Task: estimate the DFT-HSE06 result for a (100)-oriented surface of sodium chromate(VI) (I-42m, no. 121) (11.0 Å thick film).
Answer: calculated smallest direct gap 4.371 eV

Task: estimate the PBE0@PBE result for ordered AgBr0.5I0.5 (P6_3mc, no. 186).
Answer: calculated smallest direct gap 2.885 eV

Task: estimate the GW (G₀W₀@r2SCAN) result for a sheet of AgInP2Se6 (P-31c) (2 layers).
Answer: calculated smallest direct gap 2.284 eV

Q: What does DFT-r2SCAN give for the (001) surface of Sc4OsCl4 (C2/c) (12.1 Å film) (remark: doubtful: the gap is so narrow that the bands may be crossed or inverted)?
A: The calculated smallest direct gap is 0.050 eV.

Task: estimate the HSE06+D3 result for a two-dimensional crystal of ScSbSeTe2 (C2/m, no. 12) (2-layer stack).
Answer: calculated smallest direct gap 1.665 eV and hole mass (harmonic mean over directions) 2.622 m_e

Task: estimate the GLLB-SC result for a two-dimensional crystal of LiZnCl3 (Cmc2_1, no. 36) (1-layer slab).
Answer: calculated smallest direct gap 7.758 eV

Task: estimate the r2SCAN+D3(BJ) result for the (001) surface of MgZnSi2O6 (C2/c) (7.4 Å film).
Answer: calculated smallest direct gap 3.440 eV

Task: estimate the HSE12+SOC result for a (11-20)-oriented surface of Ba2PI (R-3m, no. 166) (7.0 Å thick film).
Answer: calculated smallest direct gap 1.497 eV

Q: What does HSEsol give for a (100)-oriented surface of BeCd3S4 (I-42m, no. 121) (8.4 Å thick film)?
A: The calculated smallest direct gap is 1.598 eV.

Task: estimate the DFT-r2SCAN result for the (010) surface of P4N6O (Pnnm) (10.3 Å film).
Answer: calculated smallest direct gap 2.950 eV

Task: estimate the DFT-PBEsol result for the (11-20) surface of KLi2AsBr6 (R-3) (10.0 Å film).
Answer: calculated smallest direct gap 2.500 eV

Q: What does HSE12s give for a sheet of Zr4SnSe10 (C2/m) (2 layers)?
A: The calculated smallest direct gap is 1.286 eV.

As measured, InAs0.5Sb0.5 (alloy, zinc blende, F-43m) has a band gap of 0.11 eV (film, 5 K, magneto-infrared transmission).
Q: What does DFT (LDA) give for a (110)-oriented surface of ordered InAs0.5Sb0.5 (I-42d, no. 122) (13.4 Å thick film)?
A: The calculated smallest direct gap is 0.396 eV.

Task: estimate the HSE06+D3 result for a two-dimensional crystal of LaHBr2 (P6_3/mmc, no. 194) (3-layer stack).
Answer: calculated smallest direct gap 5.101 eV

Task: estimate the HISS result for the (11-20) surface of CdZn3Te4 (R3m) (4.4 Å film).
Answer: calculated smallest direct gap 3.365 eV

Task: estimate the DFT-HSE06 result for a (010)-oriented surface of CaBiO2Cl (P2_1/m, no. 11) (6.1 Å thick film).
Answer: calculated smallest direct gap 4.368 eV

Q: What does DFT-HSE06 give for a (010)-oriented surface of InSeO3F (P2_1/m, no. 11) (10.2 Å thick film)?
A: The calculated smallest direct gap is 5.119 eV.

Task: estimate the HSE12 result for SrBe2N2 (I4/mcm, no. 140).
Answer: calculated smallest direct gap 3.563 eV

Q: What does HLE16 give for a (010)-oriented surface of CdHg2S3 (Cc, no. 9) (12.4 Å thick film)?
A: The calculated smallest direct gap is 1.724 eV.

Q: What does DFT-HSE06 give for the (010) surface of RbTlCdSe2 (C2/m) (8.8 Å film)?
A: The calculated smallest direct gap is 2.534 eV.

Q: What does HISS give for a (100)-oriented surface of ordered AlP0.6Sb0.4 (Imm2, no. 44) (4.1 Å thick film)?
A: The calculated smallest direct gap is 2.909 eV.

Q: What does rVV10 give for a two-dimensional crystal of Pt3NiO8 (R-3m, no. 166) (2-layer stack)?
A: The calculated smallest direct gap is 0.759 eV.

Q: What does HSE06+D3(BJ) give for a sheet of Sb2S2Te (R3m) (2 layers)?
A: The calculated smallest direct gap is 0.654 eV.

Q: What does MGGAC give for a (110)-oriented surface of ordered InP0.5As0.5 (Pmn2_1, no. 31) (8.2 Å thick film)?
A: The calculated smallest direct gap is 1.408 eV.